DFT results

| crystal | symmetry | system | theory | volume per atom [Å^3/atom] | expt. |
|---|---|---|---|---|---|
| platinum(II) sulfide | P4_2/mmc | uniaxial strain ε = -0.75% along [001] | GGA-PBE | 19.0 | unstrained PtS (P42/mmc): volume 18.36 Å³/atom (diffraction) |
| Al2GaP2As | P3m1 | +2% biaxial strain parallel to (0001) | PBEsol+D3(BJ) | 21.4 | - |
| gallium antimonide | - | +1% biaxial strain parallel to (001) | GGA-PBEsol | 28.8 | - |
| cubic boron phosphide | - | - | PBE+D3(BJ) | 11.7 | volume 11.77 Å³/atom (diffraction) |
| α-calcium fluoride | - | under 10 GPa pressure | LDA | 11.7 | CaF2 (Fm-3m) at ambient pressure: volume 13.58 Å³/atom (diffraction) |
| wurtzite zinc sulfide | - | under 7.5 GPa pressure | Stillinger-Weber (force field) | 18.6 | ZnS (P63mc) at ambient pressure: volume 19.81 Å³/atom (diffraction) |
| NbTiN2 | R3m | - | LDA | 12.3 | - |
| alpha-titanium | - | - | RPBE | 17.9 | volume 17.66 Å³/atom (diffraction) |
| zinc telluride | - | - | LAK | 30.0 | volume 28.22 Å³/atom (diffraction) |
| B2 YMg | - | - | PET-OMat-S (machine-learned potential) | 27.4 | volume 27.37 Å³/atom (diffraction) |
| CdI2-type palladium ditelluride | - | uniaxial strain ε = -3% along [11-20] | PET-MAD-S 1.6 (machine-learned potential) | 25.1 | unstrained PdTe2 (P-3m1): volume 23.90 Å³/atom (113 K, diffraction) |
| LiPdAl2 intermetallic | Fm-3m | - | GGA-PBEsol | 13.8 | volume 13.81 Å³/atom (diffraction) |